Crystal & Space group & Case & Functional & Remark & Result & experiment \\
\hline
Ta$_2$FeCoNi$_4$ & Cmmm & - & r2SCAN+rVV10 & doubtful: the reference from which the result counts may be unsound & energy of mixing from TaCoNi2 and TaFeNi2 in the I4/mmm structure -5.065 meV/atom & - \\
Mg$_4$STe$_3$ & R3m & - & PET-OMat-S (machine-learned potential) & without LO-TO splitting & highest zone-center phonon frequency 351 cm-1 & - \\
SrAg$_2$GaZn & Imm2 & - & DFT-r2SCAN & - & density of states within about 0.2 eV of the Fermi level 0.422 states/eV per atom; Drude plasma energy (mean over directions) 5.114 eV; resistivity times mean free path, ρλ (mean over directions) 14.58 10⁻¹⁶ Ω m² & - \\
Cs$_3$RbTe$_2$ & P$\bar{4}$m2 & - & DFT (LDA) & - & hole mass (harmonic mean over directions) 1.566 m_e; shear modulus (Hill average) 4.30 GPa; Young's modulus (Hill average) 11.67 GPa; elastic constant C11 19.36 GPa; elastic constant C12 11.46 GPa & - \\
InBiO$_2$ & R$\bar{3}$m & - & DFT-PBEsol & - & density of states within about 0.2 eV of the Fermi level 0.147 states/eV per atom & - \\
TaMo$_3$S$_4$Se$_4$ & P3m1 & - & DFT-PBEsol & doubtful: it includes the strain energy of another functional's geometry & formation energy -0.8 eV/atom & - \\
Hf$_3$SnO$_8$ & Immm & - & DFT-HSE06 & - & theoretical band gap 4.4 eV & - \\
InGa$_3$P$_2$Sb$_2$ & R3m & constrained to the InGa$_3$As$_2$Sb$_2$ lattice & DFT-HSE06 & - & theoretical band gap 0.0 eV & - \\
trilithium vanadate & P$\bar{4}$3m & - & DFT-PBEsol & - & volume 10 Å³/atom & Li3VO4 (Pmn21): volume = 10.65 Å³/atom (diffraction) \\
PdAuZn & I4mm & (001)-plane biaxial strain: +2.25%, cell clamped out of plane & MS-PBEl & - & density of states within about 0.2 eV of the Fermi level 0.301 states/eV per atom; mean Fermi velocity 8.763 10⁵ m/s; energy relative to the unstrained cell 13.73 meV/atom; mean in-plane stress, positive in tension 6.355 GPa & - \\
KAlSi & P$\bar{6}$m2 & - & DFT-r2SCAN & - & lowest optical phonon at the zone centre (negative if imaginary) 103.7 cm⁻¹ & - \\
NbSnSSe3 & P3m1 & - & r2SCAN+D3(BJ) & without LO-TO splitting & highest zone-center phonon frequency 339 cm-1 & - \\